We ran a fit to the RPA's screening (on r²SCAN's bands) on GaAlGe2Te2 in P-3m1 and found that its range-separation parameter of the model dielectric function is 1.14 Å⁻¹.
When K3Ba3CrAs4 in P63mc is calculated with DFT (r2SCAN), the volumetric mass density is 3.91 g cm⁻³, the energy relative to the most stable decomposition products is 1 meV/atom, the atomization energy per atom is 3.05 eV per atom and the density of states at the Fermi energy is 0.26 per eV per atom.
We ran DFT-PBE on Mg(OH)Br in P6$_3$mc and found that its volumetric mass density is 3.41 g cm⁻³ and its atomization energy per atom is 3.68 eV per atom.
We ran DFT (r2SCAN) on ThCr2Si2-type LaCo$_2$P$_2$ in I4/mmm and found that its cell volume per atom is 15.9 Å³ per atom.
We ran DFT (r2SCAN) on LiCaP in Pnma and found that its magnetic moment per atom is 0.00 μ_B/atom.
When LiB$_3$O$_5$ in P1 is calculated with r²SCAN0, the cell volume per atom is 7.9 Å³ per atom. In experiments on LiB3O5 (Pna21), the volume is 8.97 Å³/atom (248 K, diffraction).
When La$_4$AuSbO$_4$ in Cmmm is calculated with DFT-PBE, the cell volume per atom is 22.4 Å³ per atom.
When VFe$_3$Ni$_4$ in Fmmm is calculated with r²SCAN+rVV10, the volumetric mass density is 8.41 g cm⁻³, the energy relative to the most stable decomposition products is 34 meV/atom, the atomization energy per atom is 5.03 eV per atom and the density of states at the Fermi energy is 0.52 per eV per atom.
We ran hybrid DFT (HSE06) on SrCaPb in P-62m and found that its calculated bandgap energy is 0.13 eV.
When K$_5$AuAs$_2$ in P6$_3$/mmc is calculated with r²SCAN+rVV10, the calculated minimum direct band gap is 0.78 eV.
When Sr$_4$SeS$_3$ in Pm-3m is calculated with hybrid DFT (HSE06), the magnetic moment per atom is 0.00 μ_B/atom.
We ran hybrid DFT (HSE06) on Tl$_2$MnPdF$_6$ in P4/mmm and found that its calculated bandgap energy is 2.75 eV.